Calculated properties

Compound, Space group, Case, Theory, Remark, Volume [Å³/atom], expt.
IrTiSi2, P4/mmm, -, DFT (PBE), -, 13.9, -
LuLaF6, P2/m, -, PET-MAD-S 1.6 (machine-learned potential), -, 15.7, -
Hf2CaSrO6, P4/mmm, pressure: 3 GPa, CHGNet 0.3.0 (machine-learned potential), -, 13.8, -
ZnHgS2, Cm, -, DFT (PBE), -, 23.3, -
WC-type NbN, P-6m2, +1.5% biaxial strain in the (0001) plane, rev-vdW-DF2, -, 11.1, unstrained NbN (P-6m2): volume = 10.44 Å³/atom (diffraction)
Al2Rh, P4/mmm, -, MACE-MPA-0 (machine-learned potential), -, 16.8, -
TiAl2SrO6, I-42m, -, r2SCAN meta-GGA, -, 9.9, -
NbZrHfN3, P3m1, -, DFT (PBE), -, 11.6, -
NbWAs2P2, Cm, -1.5% uniaxial strain along [001], PET-OMat-S (machine-learned potential), -, 16.7, -
V4TaN5, R-3m, pressure: 8 GPa, PET-OMat-S (machine-learned potential), -, 9.0, -
rhombohedral molybdenum disulfide, -, -, GFN1-xTB (tight binding), doubtful: it relaxed to a cell whose proportions differ from the given one's by over 8%, 17.8, volume = 17.68 Å³/atom (diffraction)
AgCl, P63mc, -, PET-OMat-S (machine-learned potential), -, 27.6, AgCl (Fm-3m): volume = 21.33 Å³/atom (diffraction)
AsSb, Cmc21, -, rev-vdW-DF2, -, 26.7, AsSb (R-3m): volume = 25.35 Å³/atom (diffraction)
Cu3AgCo4, I4/mmm, uniaxial strain ε = +1.6% along [001], EAM (force field), -, 12.3, -
rock-salt scandium arsenide, -, -, DFT (PBEsol), -, 19.8, volume = 20.39 Å³/atom (diffraction)
In4P2AsSb, P-4m2, (001) in-plane biaxial strain of -0.75%, GFN1-xTB (tight binding), -, 28.5, -